Calculated properties

Calculations on orthorhombic CuSi₂O₅ (Imm2) with r2SCAN+D4 yield an average volume per atom of 14.3 Å^3/atom.
Calculations on cubic KNiFeF₆ (F4̄3m) with r2SCAN+U yield an average volume per atom of 13.6 Å^3/atom.
With r2SCAN, we obtain for orthorhombic Gd₂MoO₆ (Ccce) an average volume per atom of 13.3 Å^3/atom.
With r2SCAN, we obtain for monoclinic YAcNb₂O₈ (C2) an average volume per atom of 13.7 Å^3/atom.
With PBE, we obtain for cubic MnRh₄Al₃ (Im3̄m) an average volume per atom of 13.6 Å^3/atom.
With r2SCAN+rVV10, we obtain for trigonal W₃Mo₂Se₆Cl₆ (P31m) an average volume per atom of 22.1 Å^3/atom.
Calculations on rhombohedral MgScTe₂ (R3m) with r2SCAN yield an average volume per atom of 26.1 Å^3/atom.
With r2SCAN, we obtain for rhombohedral Fe₂HfN₃ (R3m) an average volume per atom of 11.6 Å^3/atom.
With r2SCAN, we obtain for orthorhombic EuMgF₄ (Cmcm) an average volume per atom of 12.9 Å^3/atom.
With PBE, we obtain for CsAg (P42/nnm) an average volume per atom of 63.4 Å^3/atom.
In experiments on Ba2ZrO4 (I4/mmm), the volume is 17.16 Å³/atom (diffraction). Calculations on Ruddlesden-Popper Ba₂ZrO₄ with PBE yield an average volume per atom of 17.2 Å^3/atom.
With r2SCAN, we obtain for cubic Ra₂PdTeO₆ (Fm3̄m) an average volume per atom of 14.8 Å^3/atom.
With r2SCAN, we obtain for triclinic Li₁₇Cr₇O₂₄ (P1) an average volume per atom of 8.3 Å^3/atom.
Calculations on trigonal Ni₂ZnGaGe (P3m1) with r2SCAN yield an average volume per atom of 13.5 Å^3/atom.
Calculations on orthorhombic CuSnF₇ (Imma) with r2SCAN yield an average volume per atom of 14.5 Å^3/atom.
Calculations on tetragonal Mg(BF₄)I (P4₂/ncm) with PBEsol yield an average volume per atom of 17.3 Å^3/atom.
Calculations on trigonal ordered Hg₀.₅Cd₀.₅S (P3m1) with r2SCAN yield an average volume per atom of 25.7 Å^3/atom.
Calculations on rhombohedral LaCo₃ (R3̄m) with r2SCAN yield an average volume per atom of 18.1 Å^3/atom.
Calculations on monoclinic SbSeOF₇ (Cm) with r2SCAN yield an average volume per atom of 15.9 Å^3/atom.
With r2SCAN, we obtain for Ca4In2Te5 (P-3m1) an average volume per atom of 32.7 Å^3/atom.
With PBE, we obtain for RbGd2F7 (C2/m) an average volume per atom of 18.5 Å^3/atom.
With r2SCAN+U, we obtain for monoclinic NaFeGe₂O₆ (C2/c) an average volume per atom of 11.8 Å^3/atom.
With r2SCAN, we obtain for LuCdB (P-3m1) an average volume per atom of 17.3 Å^3/atom.
Calculations on KBaGaTe5 (I4) with r2SCAN+rVV10 yield an average volume per atom of 33.2 Å^3/atom.
With r2SCAN, we obtain for LaGaSn (P3m1) an average volume per atom of 27.1 Å^3/atom.
With PBE+U, we obtain for tetragonal NiTeO₄ (I4₁md) an average volume per atom of 11.5 Å^3/atom.
Calculations on BaZnTl (P63/mmc) with r2SCAN yield an average volume per atom of 31.3 Å^3/atom.
With HSE06, we obtain for rhombohedral Ba₃PtC₂ (R3̄) an average volume per atom of 35.7 Å^3/atom.
In the lab, SrNiF6 (R-3m) shows a volume of 12.02 Å³/atom (diffraction). Calculations on rhombohedral SrNiF₆ (R3̄m) with r2SCAN+rVV10 yield an average volume per atom of 11.8 Å^3/atom.
Calculations on cubic Cs₂KYCl₆ (Fm3̄m) with r2SCAN+rVV10 yield an average volume per atom of 33.9 Å^3/atom.
Calculations on hexagonal LaRh₃Be₂ (P6/mmm) with r2SCAN yield an average volume per atom of 14.7 Å^3/atom.
With r2SCAN+U, we obtain for RbAgFe2O4 (P6322) an average volume per atom of 15.9 Å^3/atom.